[EAM (force field)] tetragonal Co6 Fe1 Pt7 [P4/mmm]: shear modulus (Hill average) = 65.14 GPa, Young's modulus (Hill average) = 178.7 GPa, elastic constant C11 = 342.5 GPa, elastic constant C12 = 162.9 GPa, elastic constant C13 = 209.0 GPa, elastic constant C33 = 253.8 GPa
[HSEsol] monoclinic Al1 As6 B5 [Pm]: theoretical smallest direct gap = 1.306 eV
[DFT-PBEsol] tetragonal Ba1 Mn2 Sb2 [I4/mmm], uniaxial strain ε = -1.2% along [110] (remark: not the ground state): density of states within about 0.2 eV of the Fermi level = 0.883 states/eV per atom, spin polarisation near the Fermi level = -38.82 %, largest spin moment on one atom = 3.372 μB, energy relative to the unstrained cell = 0.499 meV/atom, uniaxial stress, positive in tension = -0.586 GPa; vs lab value: unstrained Ba1 Mn2 Sb2 (tetragonal ThCr2Si2-type, I4/mmm): ordered moment = 3.83 μB (single crystal, for Mn, 6 K, single-crystal neutron diffraction)
[DFT-r2SCAN] tetragonal Ca1 In2 Si2 [P4mm], biaxially strained by +2% in the (001) plane: lattice constant a = 4.474 Å, lattice constant c = 7.150 Å, density = 3.780 g/cm³, mean distance to the nearest neighbour = 2.798 Å, shortest distance from Si to its first shell of neighbours = 2.708 Å, longest distance from Si to its first shell of neighbours = 3.268 Å
[DFT-r2SCAN] hexagonal ordered Ge0.5Si0.5O2 [P-6m2]: lattice constant a = 5.415 Å, lattice constant c = 8.838 Å, density = 2.438 g/cm³, mean distance to the nearest neighbour = 1.630 Å
[PBE0@PBE] AuBr (aurous bromide), nanosheet, both in-plane lattice constants changed by +2%: ionization energy = 6.4 eV
[DFT-PBE] cubic Au2 Na1 [Fd-3m], at the lattice parameters of Au2Bi: density of states within about 0.2 eV of the Fermi level = 0.269 states/eV per atom
[DFT-PBE] cubic Ba2 O6 Sn1 Zr1 [Fm-3m], biaxially strained by +1% in the (001) plane: energy relative to the unstrained cell = 2.431 meV/atom, mean in-plane stress, positive in tension = 2.798 GPa
[DFT-PBE] tetragonal Ga2 Pd1 Pt1 [P4/mmm]: formation energy = -0.5 eV/atom
[DFT-PBE] insizwaite (platinum dibismuthide): density of states within about 0.4 eV of the Fermi level = 0.363 states/eV per atom
[GW (G₀W₀@PBE)] Ga2AlP3 [I-4m2]: theoretical smallest direct gap = 2.477 eV
[DFT-r2SCAN] orthorhombic ordered TaAs0.5P0.5 [Imm2], uniaxial strain ε = +4.5% along [010]: volume = 17 Å³/atom